## orthorhombic Pb$_2$ZrSnO$_6$ [Amm2]
DFT (PBE) results
conduction-band effective mass: 0.32 m_e

## rhombohedral Al$_3$Ga$_3$WO$_{12}$ [R3], at 9 GPa
DFT (PBE) results
calculated E$_g$^dir: 3.242 eV

## hexagonal Ta$_4$NbN$_5$ [P$\bar{6}$m2]
DFT (PBEsol) results
cell volume per atom: 11 Å³/atom

## MgZnSe2 [P3m1], +1.6% biaxial strain in the (0001) plane
DFT (PBE) results
cell volume per atom: 26 Å³/atom

## tetragonal CrRuCuGa [P4mm], at 12 GPa
DFT (PBE) results
electronic DOS in a window of about ±0.4 eV centered on the Fermi energy: 0.722 states/eV per atom
largest local magnetic moment (spin contribution): 2.886 μB

## MoSe2, sheet, -1.5% biaxial strain in its plane
GFN1-xTB (tight binding) results
strain energy per atom: 4.837 meV per atom
avg. in-plane σ$_{2D}$ (tension > 0): -1.600 N/m

## monoclinic Cd$_2$WMoO$_8$ [P2], under uniaxial strain of -2.4% in the [001] direction
MACE-MPA-0 (machine-learned potential) results
cell volume per atom: 13 Å³/atom

## monoclinic Ga$_2$AlInSe$_6$ [Cm]
DFT (PBE) results
cell volume per atom: 27 Å³/atom

## hexagonal AuPbO$_2$ [P6$_3$/mmc]
MACE-MPA-0 (machine-learned potential) results
cell volume per atom: 19 Å³/atom

## orthorhombic In$_3$AlP$_2$As$_2$ [Fmm2], Amm2 chemical order, 50% hetero-pairs
WC results
calculated bandgap: 0.5 eV

## K2AgMnF6 [Fm-3m], on the lattice of Rb2AgMnF6
DFT (PBEsol) results
net magnetic moment μ: 0.4 Bohr magnetons per atom

## Rb2CdCoF6 [Cmmm]
PBE+U results
unit cell dimension a: 6.178 Å
lattice parameter b: 6.194 Å
lattice constant c: 8.644 Å

## cubic K$_2$ReBr$_6$ [Fm$\bar{3}$m], +1% equibiaxial strain in (111)
optB86b-vdW results
remark: not the ground state
net magnetic moment μ: 0.3 Bohr magnetons per atom

## rhombohedral ScSb$_2$FeO$_6$ [R3m]
DFT (PBEsol) results
remark: doubtful
calculated bandgap: 0.8 eV

## GaAlN2 [P3m1], +0.8% biaxial strain in the (0001) plane
DFT-LDA results
cell volume per atom: 11 Å³/atom

## hexagonal Ba$_3$P [P6$_3$/mcm], at 4 GPa
r2SCAN meta-GGA results
unit cell dimension a: 6.851 Å
lattice constant c: 7.393 Å
crystallographic density D$_x$: 4.895 g/cc
⟨d$_{NN}$⟩: 3.054 Å
min. Ba–1NN distance: 3.054 Å
largest Ba–ligand distance in the first coordination shell: 3.054 Å

## PtPdHg2 [C2/m]
PET-OMAD-S (machine-learned potential) results
remark: without LO-TO splitting
highest Γ-point phonon frequency: 187 cm-1

## orthorhombic Cd$_4$ZnSe$_2$Te$_3$ [Imm2]
PET-OMAD-S (machine-learned potential) results
formation enthalpy: -0.4 eV/atom

## Ga3AlAs4 [I-42m]
DFT (PBEsol) results
orientationally averaged effective hole mass (harmonic average): 0.112 m_e

## orthorhombic TaNbO$_5$ [Pmn2$_1$], under uniaxial strain of +1% in the [010] direction
WC results
calculated bandgap: 2.0 eV

## rhombohedral AuAlTe$_2$ [R$\bar{3}$m]
DFT (PBE) results
cell volume per atom: 25 Å³/atom

## tetragonal ScMn$_4$Al$_8$ [I4/mmm]
revPBE results
cell volume per atom: 14 Å³/atom
experimental value: volume = 14.99 Å³/atom (diffraction)

## trigonal NbSn$_2$O$_6$ [P$\bar{3}$m1]
MACE-MPA-0 (machine-learned potential) results
remark: doubtful: it relaxed to a cell whose proportions differ from the given one's by over 8%; without LO-TO splitting
highest Γ-point phonon frequency: 600 cm-1

## LiAlF4 [R-3m]
SevenNet-0 (machine-learned potential) results
formation enthalpy: -3.1 eV/atom